{"compound": "orthorhombic NiPt6Al2", "space_group": "Fmmm", "method": "DFT (r2SCAN)", "largest spin moment within a sphere [μB]": 0.70}
{"compound": "Ca4Bi6O13", "space_group": "Amm2", "observed": "band gap = 2.82 eV (powder, diffuse reflectance)", "method": "hybrid DFT (HSE06)", "calculated band gap with spin-orbit coupling [eV]": 2.79}
{"compound": "tetragonal ZrNb2Pd9", "space_group": "I4/mmm", "method": "DFT (r2SCAN)", "colour CIELAB (L*)": 79, "colour CIELAB (a*)": 1, "colour CIELAB (b*)": -4, "colour CIELAB (C*)": 5}
{"compound": "rhombohedral SrCuZn2", "space_group": "R3m", "method": "DFT (r2SCAN)", "nearest neighbours (Cu–Zn) [Å]": 2.49, "nearest neighbours (Zn–Zn) [Å]": 2.54, "nearest neighbours (Sr–Cu) [Å]": 3.06}
{"compound": "AuIn6Ge2", "space_group": "P-62m", "method": "DFT (r2SCAN)", "resistivity times mean free path along worst axis [×10⁻¹⁶ Ω m²]": 14.0}
{"compound": "trigonal NiScS2", "space_group": "P3m1", "method": "DFT (r2SCAN)", "field gradient Vzz (Ni) [×10²¹ V/m²]": -0.56, "field gradient's asymmetry (Ni)": 0.00, "quadrupole coupling size (Ni) [MHz]": 2.17, "highest NQR line (Ni) [MHz]": 1.09, "field gradient Vzz (Sc) [×10²¹ V/m²]": 0.27, "field gradient's asymmetry (Sc)": 0.00}
{"compound": "rhombohedral Ru2O3F3", "space_group": "R-3", "method": "DFT (r2SCAN)", "formation energy [eV/atom]": -1.5}
{"compound": "trigonal Cm2O3", "space_group": "P-3m1", "method": "DFT (r2SCAN)", "nearest neighbours (Cm–O) [Å]": 2.29}
{"compound": "orthorhombic RhPd2PtSn2", "space_group": "Pmc21", "method": "DFT (r2SCAN)", "formation energy [eV/atom]": -0.5}
{"compound": "MgMnTiS4", "space_group": "Imma", "method": "DFT (r2SCAN)", "elastic constant (C11) [GPa]": 120, "elastic constant (C12) [GPa]": 39.8, "elastic constant (C13) [GPa]": 58.6, "elastic constant (C22) [GPa]": 113, "elastic constant (C23) [GPa]": 67.4, "elastic constant (C33) [GPa]": 96.3}
{"compound": "La2Ir5Ge4", "space_group": "Fmmm", "method": "DFT (r2SCAN)", "states at the Fermi level [per eV per atom]": 0.43}
{"compound": "trigonal Ge3TeSe2", "space_group": "P3m1", "method": "r²SCAN+rVV10", "shear modulus [GPa]": 27.3, "Young's modulus [GPa]": 66.8, "Poisson ratio": 0.22, "density [g/cm³]": 5.75, "hydrostatic bulk modulus [GPa]": 35.3, "universal anisotropy index": 3.2}
{"compound": "orthorhombic LaMgTe2", "space_group": "Amm2", "method": "r²SCAN+rVV10", "mean Bader basin volume (La) [Å³]": 24.0, "mean Bader basin volume (Mg) [Å³]": 10.6, "mean Bader basin volume (Te) [Å³]": 43.6}
{"compound": "orthorhombic Sc2AsSe", "space_group": "Pmmn", "method": "DFT (r2SCAN)", "remark": "metallic, and in good metals electrons carry most of the heat", "bulk over shear modulus": 1.50, "longitudinal sound speed [km/s]": 5.79, "transverse sound speed [km/s]": 3.44, "mean sound speed [km/s]": 3.81, "Debye temperature [K]": 414, "minimum lattice thermal conductivity [W/(m K)]": 0.94}
{"compound": "trigonal LiCaVF6", "space_group": "P312", "method": "r²SCAN+U", "magnetisation [T]": 0.21}
{"compound": "Na2SiH6", "space_group": "Fm-3m", "method": "DFT (r2SCAN)", "mean Bader basin volume (Na) [Å³]": 8.9, "mean Bader basin volume (Si) [Å³]": 4.3, "mean Bader basin volume (H) [Å³]": 11.0}
{"compound": "tetragonal Ca2Pd3AgAl4", "space_group": "P-4m2", "method": "DFT (r2SCAN)", "permittivity at 633 nm (ε1)": -13, "permittivity at 633 nm (ε2)": 8.4}
{"compound": "TaMnRuRh", "space_group": "F-43m", "method": "DFT (r2SCAN)", "remark": "metallic, and in good metals electrons carry most of the heat", "bulk over shear modulus": 2.16, "longitudinal sound speed [km/s]": 5.53, "transverse sound speed [km/s]": 2.96, "mean sound speed [km/s]": 3.31, "Debye temperature [K]": 400, "minimum lattice thermal conductivity [W/(m K)]": 1.1}
{"compound": "orthorhombic Cs2RbPtO2", "space_group": "Pnnm", "method": "r²SCAN+rVV10", "volume [Å³/atom]": 27}
{"compound": "Cu3Co3S8", "space_group": "R-3m", "method": "DFT (r2SCAN)", "states at the Fermi level [per eV per atom]": 0.51}
{"compound": "cubic Ba2LaAuO6", "space_group": "Fm-3m", "method": "DFT (r2SCAN)", "gap slope with pressure [meV/GPa]": 32.5, "calculated gap slope with log volume [eV]": -4.24, "calculated least direct gap slope with log volume [eV]": -4.20, "hydrostatic bulk modulus [GPa]": 131}
{"compound": "monoclinic Gd5O4(TeO3)2Br3", "space_group": "C2/m", "method": "DFT (r2SCAN)", "formation energy [eV/atom]": -2.8}
{"compound": "tetragonal Ca2Au7Ga", "space_group": "P-4m2", "method": "DFT (r2SCAN)", "interband ε2 (3 eV)": 8.0, "interband ε2 (5 eV)": 5.3}
{"compound": "Ni2RhB", "space_group": "Cmcm", "method": "DFT (r2SCAN)", "field gradient Vzz (B) [×10²¹ V/m²]": -0.38, "field gradient's asymmetry (B)": 0.76, "quadrupole coupling size (B) [MHz]": 0.372, "highest NQR line (B) [MHz]": 0.203}
{"compound": "Ti2TaNb", "space_group": "Cmcm", "method": "DFT (r2SCAN)", "absorption of a small sphere in water (400 to 700 nm) [μm²/μm³]": 16, "absorption of a small sphere in water (700 to 1350 nm) [μm²/μm³]": 4.7}
{"compound": "orthorhombic LaY5Rh6", "space_group": "Immm", "method": "DFT (r2SCAN)", "plasma frequency [eV]": 3.89, "rms Fermi velocity [×10⁵ m/s]": 4.78, "resistivity times mean free path [×10⁻¹⁶ Ω m²]": 17.1, "lowest plasma frequency [eV]": 3.54, "highest plasma frequency [eV]": 4.12, "resistivity times mean free path along best axis [×10⁻¹⁶ Ω m²]": 15.3}
{"compound": "monoclinic CsPuVS4", "space_group": "P21/m", "method": "r²SCAN+rVV10", "calculated band gap with spin-orbit coupling [eV]": 0.00}
{"compound": "Ca6MgCu2", "space_group": "Immm", "method": "DFT (r2SCAN)", "mean Bader charge (Ca) [e]": 1.11, "mean Bader charge (Mg) [e]": -2.06, "mean Bader charge (Cu) [e]": -2.31}
{"compound": "Sr2Zn4AlSn3", "space_group": "P-4m2", "method": "DFT (r2SCAN)", "quadrupole coupling size (Al) [MHz]": 10.3, "highest NQR line (Al) [MHz]": 3.10}
{"compound": "orthorhombic VRh2Zn", "space_group": "Pmmm", "method": "DFT (r2SCAN)", "elastic constant (C44) [GPa]": 112, "elastic constant (C55) [GPa]": 123, "elastic constant (C66) [GPa]": 116}
{"compound": "monoclinic CuNpCl5", "space_group": "C2/c", "method": "r²SCAN+rVV10", "electron mass (at 7° from [101]) [m_e]": 3.9, "electron mass (at 7° from [10−1]) [m_e]": 15, "electron mass (along b) [m_e]": 18}
{"compound": "monoclinic Cs2Mg2Te2Se", "space_group": "C2/m", "method": "r²SCAN+rVV10", "quadrupole coupling size (Mg) [MHz]": 4.29, "highest NQR line (Mg) [MHz]": 1.25, "field gradient Vzz (Te) [×10²¹ V/m²]": -9.04, "field gradient's asymmetry (Te)": 0.43, "field gradient Vzz (Se) [×10²¹ V/m²]": 12.4, "field gradient's asymmetry (Se)": 0.33}